Computed values

With r2SCAN, we obtain for InNbO4 (P2/c) a volumetric mass density of 6.22 g cm⁻³, an energy relative to competing phases of -54 meV per atom and an E_coh per atom of 5.88 eV/atom.
With r2SCAN+rVV10, we obtain for TiTaC2 (R-3m) a volume per atom of 10.6 Å³ per atom.
With r2SCAN, we obtain for Li2Fe5S8 (P2, no. 3) a largest atomic magnetic moment of 3.42 μB and a spontaneous magnetization of 0.15 T.
With PBE, we obtain for Mo3Co3As2P (P-62m, no. 189) an enthalpy of formation of -0.32 eV/atom.
Calculations on V4Ni5Sb5 (I-4, no. 82) with r2SCAN yield a volumetric mass density of 7.42 g cm⁻³, an energy relative to competing phases of 16 meV per atom, an E_coh per atom of 4.15 eV/atom and a DOS at E_F of 0.62 per eV per atom.
Calculations on 2H-TaS2 with optB86b-vdW yield a volumetric mass density of 7.09 g cm⁻³ and a DOS at E_F of 0.79 per eV per atom. Measurements on it find a density of 6.86 g/cm³ (hexagonal).
With r2SCAN+rVV10, we obtain for EuHfO3 (Imma, no. 74) an enthalpy of formation of -3.68 eV/atom.
With PBE, we obtain for Na3Li2BO4 (C2/c) a volume per atom of 10.4 Å³ per atom.
Calculations on LiAl3P2S2 (Pmc21, no. 26) with r2SCAN yield a net magnetization of 0.00 Bohr magnetons per atom.
Calculations on TaFeAs (Pnma, no. 62) (compare: mixture) with PBE yield a V_atom (PBE) of 13.97 Å³ per atom, a ΔE_f (PBE) of -0.390 eV/atom and a largest atom-resolved magnetic moment from GGA-PBE of 0.00 μB.
Calculations on CaSe2 (Pnnm) with PBE yield a volumetric mass density of 3.69 g cm⁻³, an energy relative to competing phases of 122 meV per atom and an E_coh per atom of 3.62 eV/atom.
Calculations on VReCl6 (P-31m, no. 162) (element: Re) with PBEsol+U+V (U and V by linear response) yield a highest PBEsol+U+V on-site magnetic moment of 2.38 μB.
Calculations on MgPt (Pm-3m, no. 221) with r2SCAN yield an enthalpy of formation of -0.88 eV/atom. In experiments on MgPt (P213), the formation enthalpy is -157 kJ/mol (give or take 0.022, at 298 K, by solution calorimetry).
Calculations on MnV2O5 (C2/c, no. 15) with r2SCAN+U yield a maximum altermagnetic spin splitting of 0.52 eV, a mean altermagnetic spin-splitting energy ⟨ΔE⟩ of 0.069 eV and an energy gain of the most stable altermagnetic configuration over the lowest non-altermagnetic one of 1.8 meV per magnetic atom.
Calculations on johachidolite CaAlB3O7 with an optimally tuned hybrid (PBE-based) yield a computed E_g,dir − E_g,fund (OT hybrid functional) of 0.00 eV, a tuned percentage of short-range HF exchange of 35.9 % and a spatial spread of the Wannier orbital on which the hybrid functional is tuned of 0.85 Å².
With r2SCAN, we obtain for YBeB3 (P4/mbm, no. 127) an enthalpy of formation of -0.40 eV/atom.